Q: What does SevenNet-l3i5 (machine-learned potential) give for In$_{2}$SiO (space group I$\bar{4}$2d)?
A: The volume is 22.8 A^3/atom.

Q: What does PBEsol+D3 give for CIF$_{3}$ (iodotrifluoromethane) (space group Cmc2$_{1}$) (-1.5% biaxial strain in the (010) plane)?
A: The volume is 18.1 A^3/atom.

Q: What does PET-MAD-S 1.6 (machine-learned potential) give for Li$_{2}$CaAg$_{2}$P$_{2}$ (space group R$\bar{3}$m) (-1.6% biaxial strain in the (10-10) plane)?
A: The volume is 17.1 A^3/atom.

Task: estimate the LDA result for Sc$_{3}$Ni$_{2}$Zn (space group P4/mmm).
Answer: volume 15.3 A^3/atom

Task: estimate the WC result for Sc$_{3}$Cu$_{2}$Hg (space group P4/mmm).
Answer: volume 17.5 A^3/atom

Measurements on unstrained Ga2S3 (Cc) find a volume of 21.34 Å³/atom (294 K, diffraction).
Task: estimate the HSE06 result for Ga$_{2}$S$_{3}$ (digallium trisulfide) (space group I4$_{1}$md) (+2% uniaxial strain along [001]).
Answer: volume 25.0 A^3/atom

As measured, SrZnO2 (Pnma) has a volume of 13.90 Å³/atom (diffraction).
Task: estimate the PET-OMat-S (machine-learned potential) result for SrZnO2 (space group P4/mmm).
Answer: volume 14.3 A^3/atom

Task: estimate the r2SCAN+rVV10 result for RhNi7 (space group Fm-3m).
Answer: volume 10.9 A^3/atom

Q: What does r2SCAN give for NbPt$_{5}$Zn$_{2}$ (space group I4/mmm)?
A: The volume is 15.0 A^3/atom.

Task: estimate the PBEsol result for Pb$_{4}$Sn$_{2}$Se$_{5}$Te (space group P3m1) (at 8 GPa).
Answer: volume 25.3 A^3/atom

Task: estimate the CHGNet 0.3.0 (machine-learned potential) result for FeNi$_{2}$Au (space group R$\bar{3}$m).
Answer: volume 13.3 A^3/atom

Q: What does HSE06 give for GdC2 (space group C2/c)?
A: The volume is 14.6 A^3/atom.

Task: estimate the PBEsol result for Na2AgBiS4 (space group I-4).
Answer: volume 27.0 A^3/atom

Task: estimate the PBEsol result for Rb$_{2}$AgRuF$_{6}$ (space group Fm$\bar{3}$m).
Answer: volume 16.4 A^3/atom

Task: estimate the AM05 result for InLaS2 (space group R-3m).
Answer: volume 27.0 A^3/atom

Task: estimate the PBEsol result for AgIn$_{6}$Sn (space group P4/mmm).
Answer: volume 24.2 A^3/atom

Q: What does PET-OMat-S (machine-learned potential) give for UFeAs2 (space group P4/nmm) (+2% uniaxial strain along [100])?
A: The volume is 17.6 A^3/atom.

Q: What does r2SCAN give for YNbCN (space group P-6m2)?
A: The volume is 12.7 A^3/atom.

Measurements on PuPt3 (Pm-3m) find a volume of 17.32 Å³/atom (diffraction).
Task: estimate the HSE12s result for AuCu3-type PuPt$_{3}$ (remark: doubtful).
Answer: volume 17.5 A^3/atom

Measurements on LaFeO3 (Pnma) find a volume of 12.14 Å³/atom (275 K, diffraction).
Q: What does PBEsol give for LaFeO$_{3}$ (lanthanum iron oxide) (space group R$\bar{3}$c) (spins parallel)?
A: The volume is 11.2 A^3/atom.

Task: estimate the PET-OMat-S (machine-learned potential) result for LaAlO (space group P4/nmm) (-1% biaxial strain in the (001) plane).
Answer: volume 22.3 A^3/atom

Task: estimate the PBEsol result for La$_{2}$NiGa$_{10}$ (space group I4/mmm) (+2% biaxial strain in the (100) plane).
Answer: volume 18.9 A^3/atom

Task: estimate the PET-MAD-S 1.6+D3(BJ) (machine-learned potential) result for CI$_{3}$F (space group Pnma).
Answer: volume 30.5 A^3/atom

Q: What does PET-OMAD-S+D3(BJ) (machine-learned potential) give for Ru$_{2}$GeSi (space group P2$_{1}$) (+2.4% biaxial strain in the (010) plane)?
A: The volume is 13.4 A^3/atom.